Compound	Symmetry	System	experimental value	Method	Remark	Result
tetradymite-type Bi2Se2Te	-	-	-	HSE06+D3(BJ)	-	lowest optical phonon at the zone centre (negative if imaginary) 46.36 cm⁻¹
Ti2AlC MAX phase	-	-	-	DFT-r2SCAN	-	volume 13.9 Å³/atom
K2HgSnSe4	No. 121	under biaxial strain of +3% in the (001) plane	-	DFT-r2SCAN	-	energy relative to the unstrained cell 7.323 meV/atom; mean in-plane stress, positive in tension 1.265 GPa
MgAg2Zn3	No. 191	-	-	DFT-PBEsol	-	elastic constant C33 181.0 GPa; elastic constant C44 36.28 GPa; Poisson's ratio (Hill average) 0.297; longitudinal speed of sound in a polycrystal 4.503 km/s; transverse speed of sound in a polycrystal 2.421 km/s; elastic Debye temperature 314.5 K
Si4As7N	No. 146	-	-	DFT-PBEsol	-	energy of formation 0.05 eV/atom
Lu3GeSe2	Immm	-	-	DFT-HSE06	-	lowest optical phonon at the zone centre (negative if imaginary) 72.13 cm⁻¹
LaNi2Ge2	No. 139	-	-	r2SCAN+SOC	-	volume 17.3 Å³/atom
CdZnTe2	No. 160	-	-	GW (G0W0 from HSE06)	-	computed band gap 2.03 eV
C15 ZrCo2	-	-	-	DFT-r2SCAN	-	phonon-limited resistivity at 300 K 45.2 μΩ cm
BaCaSe6	No. 38	-	-	DFT-HSE06	-	hole mass (harmonic mean over directions) 0.492 m_e
RbBrF2	No. 166	-	-	PET-MAD-S 1.6 (machine-learned potential)	-	volume 27.0 Å³/atom
In5As4Sb	No. 82	-	-	GFN1-xTB (tight binding)	without LO-TO splitting	top optical phonon 227 cm-1
ZrSb2O6F2	No. 164	-	-	rVV10	-	mean electron mass 0.43 m_e
YAg3Ge	No. 99	-	-	WC	-	density of states within about 0.2 eV of the Fermi level 0.529 states/eV per atom
NaTlCdS2	No. 12	-	-	DFT-PBEsol	-	bulk modulus 29 GPa
ZrRu6P4	P-6m2	-	-	DFT-r2SCAN	-	energy of formation -0.79 eV/atom
ZrZnAl2	No. 123	1.5 GPa	-	DFT-PBEsol	without LO-TO splitting	top optical phonon 339 cm-1
K4SnPbSe2Te2	No. 6	-	-	r2SCAN+rVV10+SOC	-	computed smallest direct gap 1.291 eV
wolframite-type MgMoO4	-	-	MgMoO4 (C2/m): optical gap 4.97 eV (the energy at which the edge's Urbach tails converge, from 100 to 500 K, by optical absorption, on a single crystal)	DD-RSH-CAM	-	computed smallest direct gap 5.125 eV
Pb4HgSTe4	No. 166	-	-	DFT-r2SCAN	-	mean electron mass 0.18 m_e
NiCo4Pd	No. 10	-	-	DFT-HSE06	-	density of states within about 0.2 eV of the Fermi level 0.262 states/eV per atom; spin polarisation near the Fermi level -21.39 %; largest spin moment on one atom 2.336 μB
Ge3As4	No. 215	-	-	DFT-PBEsol	-	volume 22.7 Å³/atom
K2NaH2F	No. 8	under biaxial strain of +1.2% in the (001) plane	-	DFT-r2SCAN	-	energy relative to the unstrained cell 0.773 meV/atom; mean in-plane stress, positive in tension 0.551 GPa
LaInSe2	No. 4	-	-	DFT-r2SCAN	-	mean electron mass 0.58 m_e